formula  space group  theory  volume [Å³ per atom]  experiment
PbTeO3  P41  r²SCAN  17.2  PbTeO3 (C2/c): volume = 17.79 Å³/atom (diffraction)
Br1 F3 H1 Si1 Y1  P2/m, #10  r²SCAN  20.2  -